DFT results

| Compound | Space group | Case | expt. | Method | Remark | Result |
|---|---|---|---|---|---|---|
| Ti$_3$Co$_3$GeSi$_2$ | P-62m | [1-100] axis strained uniaxially by +2% | - | SCAN | doubtful | energy relative to the unstrained structure 2.715 meV per atom; uniaxial stress (tension positive) 4.130 GPa |
| SiGe | P6$_3$/mmc | - | - | revTPSS | - | ΔH$_f$ 0.27 eV/atom |
| CdMg$_3$O$_4$ | Cm | sheared by +1.8% between the [010] and [001] axes | - | revPBE | - | theoretical smallest direct gap 1.897 eV |
| GeSi$_2$O$_6$ | C2 | biaxially strained by +1.5% in the (001) plane, cell otherwise fixed | - | PBE0@PBE | - | theoretical E$_g$ 7.20 eV |
| Al$_4$As$_3$Sb | Pmm2 | biaxially strained by -2.4% in the (100) plane | - | DFT-PBE | - | mean atomic volume 24.3 Å3/atom |
| α-iron | - | ε = +2.4% along [001], all other strain components zero | unstrained Fe (Im-3m): band gap = 0 eV (a metal, no gap) | DFT (LDA) | - | theoretical E$_g$ 0.00 eV |
| PbSrHfSnO$_6$ | P4/mmm | - | - | DFT-PBEsol | - | mean atomic volume 13.7 Å3/atom |
| Ti$_2$Ir$_3$Pt$_3$B$_2$ | P4mm | - | - | MACE-MPA-0 (machine-learned potential) | - | mean atomic volume 14.7 Å3/atom |
| diopside (CaMgSi2O6) | C2/c | -1% biaxial strain in the (001) plane | unstrained CaMgSi2O6 (C2/c): volume = 10.98 Å³/atom (diffraction) | rigid-ion Morse (force field) | - | mean atomic volume 11.1 Å3/atom |
| NaCu$_7$O$_4$ | C2/m | - | - | DFT-PBE | - | ΔH$_f$ -0.50 eV/atom |
| NbMoRu$_2$ | P4/mmm | biaxially strained by +0.75% in the (100) plane | - | DFT-PBEsol | - | lowest q = 0 optical phonon frequency ν$_{opt}$ (minus sign if imaginary) 112.9 cm^-1 |
| WC-type NbN | P-6m2 | +2.25% biaxial strain in the (0001) plane, other dimensions held | - | SCAN | - | DOS near E$_F$ (about ±0.2 eV) 0.097 states/eV per atom; energy relative to the unstrained structure 25.92 meV per atom; mean biaxial stress (tension positive) 16.59 GPa |
| silver indium selenide | P4/mmm | cell parameters taken from AgBiSe$_2$ | unstrained AgInSe2 (chalcopyrite, I-42d): band gap = 1.2 eV (298 K) | DFT-PBE | - | theoretical E$_g$ 0.00 eV |
| W$_4$Ag$_3$ | Fmm2 | [001] axis strained uniaxially by -1.5% | - | DFT (r2SCAN) | - | DOS near E$_F$ (about ±0.2 eV) 0.551 states/eV per atom; energy relative to the unstrained structure 2.521 meV per atom; uniaxial stress (tension positive) -3.373 GPa |
| Cu$_6$FeGeS$_8$ | F-43m | biaxially strained by -2.4% in the (001) plane | - | PET-OMat-S (machine-learned potential) | - | mean atomic volume 17.6 Å3/atom |
| Ti$_2$HfCN$_2$ | I4/mmm | - | - | AM05 | doubtful: it includes the strain energy of another functional's geometry | ΔH$_f$ -1.67 eV/atom |